DFT results

When the (11-20) surface plane of trigonal PbSiGe2 in P3m1, no. 156 (d_slab = 8.3 Å) is calculated with DFT (r2SCAN), the ionization energy is 4.8 eV.

We ran r2SCAN+D4 on the (010) surface plane of monoclinic Li3Al2GaO6 in C2/m, no. 12 (d_slab = 4.3 Å) and found that its ionization energy is 5.6 eV.

We ran PBE+D3(BJ) on a two-dimensional (2D) nanosheet of rhombohedral WS2 (1L) and found that its ionization energy is 5.7 eV. Experimentally, WS2 (R3m) has an ionisation energy of 5.74 eV (film, 1 layer).

When the (11-20) surface of CdHgSSe in P3m1 (8.4 Å film) is calculated with DFT (PBE), the ionization energy is 5.7 eV.

We ran PBE0@PBE on the (010) surface of GaAl3As3Sb in Cm (10.2 Å film) and found that its ionization energy is 5.8 eV.

We ran PBE+D3(BJ) on the (11-20) surface plane of trigonal GeSiCSn in P3m1, no. 156 (d_slab = 7.4 Å) and found that its ionization energy is 4.5 eV.

We ran DFT (r2SCAN) on a sheet of HfZrSe6 (remark: doubtful) and found that its ionization energy is 5.6 eV.

We ran PBE+D3 on the (11-20) surface plane of rhombohedral ordered MgS0.8Se0.2 in R3m, no. 160 (d_slab = 8.1 Å) and found that its ionization energy is 6.2 eV.

When the (110) surface of rock-salt NaCl in Fm-3m (4.0 Å film) is calculated with PBE+D4, the ionization energy is 6.6 eV. Measurements on NaCl (Fm-3m) find an ionisation energy of 8.54 eV (photoelectric threshold).

We ran HSE06@PBE on a two-dimensional (2D) nanosheet of In5GaTe5Se (remark: doubtful) and found that its ionization energy is 5.8 eV.

We ran PBE+D3(BJ) on a sheet of SbAsI6 in R3 (1 layer) and found that its ionization energy is 6.0 eV.

When a sheet of BiSb3Se3Te3 in Cm (2 layers) is calculated with PBEsol+D3 (remark: doubtful), the ionization energy is 5.3 eV.